[GGA-PBEsol] tetragonal Ti6CoPt (I4/mmm), (001)-plane biaxial strain: -2%: mean atomic volume = 15 Å^3/atom
[HSE06+D3] triclinic C6H10Cl4N4Pt (P-1), under an applied pressure of 1 GPa: computed lowest direct band-gap energy E_dir = 4.011 eV
[r2SCAN+SOC] RhNi2Cu2Al5 (P4mm): D(E) averaged from about 0.2 eV below to about 0.2 eV above EF = 0.332 states/eV per atom
[PBEsol+DMFT] tetragonal La2Ni2SnSiAs2 (P4mm), (001)-plane biaxial strain: +0.5%: largest local d moment surviving at long times in the paramagnet = 0.068 μB, instantaneous d-shell moment (maximum over sites) = 0.977 μB, mass enhancement m*/m = 1.146
[HSE06] tetragonal Zr3MoCN3 (P4/mmm): D(E) averaged from about 0.2 eV below to about 0.2 eV above EF = 0.370 states/eV per atom, polycrystalline shear modulus in the Voigt-Reuss-Hill approximation = 165.7 GPa, polycrystalline Young's modulus (Hill) = 416.0 GPa, elastic stiffness constant C11 = 546.2 GPa, elastic stiffness constant C12 = 119.4 GPa, elastic stiffness constant C13 = 148.6 GPa
[GGA-PBEsol] A-type Y2O3 (P-3m1): elastic stiffness constant C33 = 182.4 GPa, elastic stiffness constant C44 = 87.57 GPa, Poisson's ratio νH in the Hill approximation = 0.347, polycrystalline longitudinal sound velocity = 6.234 km/s, polycrystalline shear wave velocity = 3.014 km/s, Debye temperature (elastic) = 426.2 K [observed: Y2O3 (Ia-3): Poisson's ratio = 0.296 (ceramic, dynamic elastic sphere resonance), longitudinal speed of sound = 6.876 km/s (polycrystal, 99.99% dense, ultrasonic pulse-echo), Debye temperature = 451 K; Y2O3 (cubic, Ia-3): transverse speed of sound = 3.609 km/s (polycrystal, 298 K, resonance)]
[GGA-PBEsol] orthorhombic Ba7Al3O2 (Cmmm): formation enthalpy = -0.9 eV per atom
[GGA-PBEsol] orthorhombic Zn5CdSiO8 (Immm): mean atomic volume = 11 Å^3/atom